First-principles data

Calculations on ScCdGe [P63mc] with LDA yield an average DOS within approximately ±0.2 eV of the Fermi level of 0.474 states/eV per atom.
Calculations on Cu3Au-type HfRh3 with PBEsol yield an average DOS within approximately ±0.2 eV of the Fermi level of 0.864 states/eV per atom, a Fermi velocity averaged over the Fermi surface of 4.361 10⁵ m/s, an isotropically averaged Drude plasma energy of 6.083 eV and a ⟨ρλ⟩ (orientational average) of 7.062 10⁻¹⁶ Ω m².
With r2SCAN, we obtain for HfZrCO [P4/mmm] (at the lattice parameters of HfZrCN) an average DOS within approximately ±0.2 eV of the Fermi level of 0.348 states/eV per atom and a Fermi velocity averaged over the Fermi surface of 7.750 10⁵ m/s.
With PBEsol, we obtain for ordered Zr0.25Ti0.75N [P4/mmm] an average DOS within approximately ±0.2 eV of the Fermi level of 0.406 states/eV per atom.
With PBE, we obtain for NaCl-type ScSb an average DOS within approximately ±0.2 eV of the Fermi level of 0.180 states/eV per atom, a Fermi velocity averaged over the Fermi surface of 6.469 10⁵ m/s, an isotropically averaged Drude plasma energy of 2.809 eV and a ⟨ρλ⟩ (orientational average) of 42.02 10⁻¹⁶ Ω m².
With LDA, we obtain for L12 Ag3Au [Pm-3m] an average DOS within approximately ±0.2 eV of the Fermi level of 0.258 states/eV per atom and a Fermi velocity averaged over the Fermi surface of 10.78 10⁵ m/s.
With PBEsol, we obtain for sudburyite (PdSb) [P63/mmc] (+1% biaxial strain in the (0001) plane) an average DOS within approximately ±0.2 eV of the Fermi level of 0.467 states/eV per atom, a Fermi velocity averaged over the Fermi surface of 7.794 10⁵ m/s, an isotropically averaged Drude plasma energy of 6.717 eV, a Drude ħω_p (ab-plane component) of 6.825 eV, a Drude plasma energy ħω_p along the c axis of 6.497 eV and a ⟨ρλ⟩ (orientational average) of 9.866 10⁻¹⁶ Ω m².
With PBEsol, we obtain for beta-Sn [I41/amd] (+3% (001) biaxial strain) an average DOS within approximately ±0.2 eV of the Fermi level of 0.497 states/eV per atom, a Fermi velocity averaged over the Fermi surface of 12.68 10⁵ m/s, an isotropically averaged Drude plasma energy of 9.166 eV, a Drude ħω_p (ab-plane component) of 9.472 eV, a Drude plasma energy ħω_p along the c axis of 8.521 eV and a ⟨ρλ⟩ (orientational average) of 8.031 10⁻¹⁶ Ω m².
Calculations on fluorite-type PtGa2 [Fm-3m] (at the lattice parameters of AuGa2) with PBEsol yield an average DOS within approximately ±0.2 eV of the Fermi level of 0.455 states/eV per atom, a Fermi velocity averaged over the Fermi surface of 9.049 10⁵ m/s, an isotropic shear modulus μ (Hill approximation) of 23.66 GPa, a VRH-averaged elastic modulus E of 64.56 GPa, an elastic stiffness coefficient c11 of 102.8 GPa and an elastic stiffness coefficient c12 of 67.51 GPa.
Calculations on B19 WIr [Pmma] (-0.75% biaxial strain in the (001) plane) with PBEsol yield an average DOS within approximately ±0.2 eV of the Fermi level of 0.609 states/eV per atom, a Fermi velocity averaged over the Fermi surface of 5.851 10⁵ m/s, an isotropically averaged Drude plasma energy of 6.766 eV, a ⟨ρλ⟩ (orientational average) of 7.234 10⁻¹⁶ Ω m², a strain energy per atom of 4.006 meV per atom and an average of the two in-plane principal stresses (tension taken as positive) of -5.862 GPa.
Calculations on AlZrC2 [R-3m] with PBE yield an average DOS within approximately ±0.2 eV of the Fermi level of 0.586 states/eV per atom and a Fermi velocity averaged over the Fermi surface of 4.349 10⁵ m/s.
Calculations on C54 TiSi2 [Fddd] (at 6 GPa) with optB88-vdW yield an average DOS within approximately ±0.2 eV of the Fermi level of 0.365 states/eV per atom.
Calculations on cubic Laves phase LaPt2 with r2SCAN yield an average DOS within approximately ±0.2 eV of the Fermi level of 0.367 states/eV per atom, an isotropic shear modulus μ (Hill approximation) of 64.49 GPa, a VRH-averaged elastic modulus E of 170.1 GPa, an elastic stiffness coefficient c11 of 223.8 GPa, an elastic stiffness coefficient c12 of 122.8 GPa and an elastic stiffness coefficient c44 of 75.96 GPa.
With LDA, we obtain for NiAs-type TiAs [P63/mmc] an average DOS within approximately ±0.2 eV of the Fermi level of 0.789 states/eV per atom and a Fermi velocity averaged over the Fermi surface of 3.051 10⁵ m/s.
With PW91, we obtain for HfMoCN [P3m1] an average DOS within approximately ±0.2 eV of the Fermi level of 0.368 states/eV per atom and a Fermi velocity averaged over the Fermi surface of 3.486 10⁵ m/s.
With AM05, we obtain for TaPt2Al [P4/mmm] an average DOS within approximately ±0.2 eV of the Fermi level of 0.649 states/eV per atom and a Fermi velocity averaged over the Fermi surface of 4.566 10⁵ m/s.
With BLYP, we obtain for B2 CoAl (+2.25% [110] uniaxial strain, lateral dimensions fixed) an average DOS within approximately ±0.2 eV of the Fermi level of 0.486 states/eV per atom, an isotropically averaged Drude plasma energy of 3.915 eV, a ⟨ρλ⟩ (orientational average) of 17.15 10⁻¹⁶ Ω m², a strain energy per atom of 5.393 meV per atom and a uniaxial tensile stress (negative in compression) of 6.277 GPa.
With r2SCAN, we obtain for HfNbC2 [P-6m2] an average DOS within approximately ±0.2 eV of the Fermi level of 0.573 states/eV per atom, a Fermi velocity averaged over the Fermi surface of 3.219 10⁵ m/s, an elastic stiffness coefficient c11 of 440.6 GPa, an elastic stiffness coefficient c12 of 129.1 GPa, an elastic stiffness coefficient c13 of 101.3 GPa and an elastic stiffness coefficient c33 of 660.1 GPa.
Calculations on HfF2 [I4/mmm] with LDA yield an average DOS within approximately ±0.2 eV of the Fermi level of 0.544 states/eV per atom and a Fermi velocity averaged over the Fermi surface of 3.763 10⁵ m/s.
Calculations on CaCuSe2 [P4/mmm] with PBEsol (remark: doubtful) yield an average DOS within approximately ±0.2 eV of the Fermi level of 0.302 states/eV per atom.
With PBEsol, we obtain for TaW2Mo [Pmmm] an average DOS within approximately ±0.2 eV of the Fermi level of 0.399 states/eV per atom, a Fermi velocity averaged over the Fermi surface of 7.678 10⁵ m/s, an isotropic shear modulus μ (Hill approximation) of 128.4 GPa, a VRH-averaged elastic modulus E of 335.1 GPa, a polycrystalline Poisson's ratio ν (Hill average) of 0.305 and a polycrystalline longitudinal elastic wave velocity vl of 5.232 km/s.
Calculations on Hf2Ge [I4/mcm] (+2.4% biaxial strain parallel to (001), zero out-of-plane strain) with PBE (remark: doubtful: the k-mesh, or the interpolation on it, may be too coarse) yield an average DOS within approximately ±0.2 eV of the Fermi level of 0.320 states/eV per atom.
With AM05, we obtain for Sm-type Li an average DOS within approximately ±0.2 eV of the Fermi level of 0.502 states/eV per atom and a Fermi velocity averaged over the Fermi surface of 7.718 10⁵ m/s.
With PW91, we obtain for MgLi2 [Fd-3m] an average DOS within approximately ±0.2 eV of the Fermi level of 0.526 states/eV per atom.
With PBE, we obtain for MnP-type PtSi an average DOS within approximately ±0.2 eV of the Fermi level of 0.230 states/eV per atom.
Calculations on Cu2MoRu [P4/mmm] (on the lattice of Ti2MoRu) with r2SCAN yield an average DOS within approximately ±0.2 eV of the Fermi level of 0.999 states/eV per atom, a Fermi velocity averaged over the Fermi surface of 3.453 10⁵ m/s, an isotropically averaged Drude plasma energy of 5.321 eV, a Drude ħω_p (ab-plane component) of 5.638 eV, a Drude plasma energy ħω_p along the c axis of 4.622 eV and a ⟨ρλ⟩ (orientational average) of 7.582 10⁻¹⁶ Ω m².
With r2SCAN, we obtain for Sc3AgN [Pm-3m] (on the lattice of Sc3InN) an average DOS within approximately ±0.2 eV of the Fermi level of 1.353 states/eV per atom, an isotropically averaged Drude plasma energy of 2.149 eV and a ⟨ρλ⟩ (orientational average) of 10.75 10⁻¹⁶ Ω m².
Experiment gives ZrN (Fm-3m) a plasma energy of 7.35 eV (film, 295 K, Drude-Lorentz fit to published optical spectra). With PBEsol, we obtain for ZrN [Fm-3m] (at the lattice parameters of ZrC) an average DOS within approximately ±0.2 eV of the Fermi level of 0.357 states/eV per atom, a Fermi velocity averaged over the Fermi surface of 9.697 10⁵ m/s, an isotropically averaged Drude plasma energy of 8.414 eV and a ⟨ρλ⟩ (orientational average) of 6.917 10⁻¹⁶ Ω m².
Calculations on RuO2 [P42/mnm] with PBEsol yield an average DOS within approximately ±0.2 eV of the Fermi level of 0.568 states/eV per atom, an isotropic shear modulus μ (Hill approximation) of 97.11 GPa, a VRH-averaged elastic modulus E of 261.7 GPa, an elastic stiffness coefficient c11 of 314.6 GPa, an elastic stiffness coefficient c12 of 271.2 GPa and an elastic stiffness coefficient c13 of 217.3 GPa.
Calculations on MgCu2Ge [Fm-3m] (at the lattice parameters of LiCu2Ge) with LDA (VWN) yield an average DOS within approximately ±0.2 eV of the Fermi level of 0.204 states/eV per atom and a Fermi velocity averaged over the Fermi surface of 7.675 10⁵ m/s.
With WC, we obtain for rock salt ScAs [Fm-3m] an average DOS within approximately ±0.2 eV of the Fermi level of 0.137 states/eV per atom, an isotropically averaged Drude plasma energy of 3.106 eV and a ⟨ρλ⟩ (orientational average) of 37.75 10⁻¹⁶ Ω m².
Calculations on NbTa3 [P4/mmm] with vdW-DF2 yield an average DOS within approximately ±0.2 eV of the Fermi level of 1.549 states/eV per atom and a Fermi velocity averaged over the Fermi surface of 4.755 10⁵ m/s.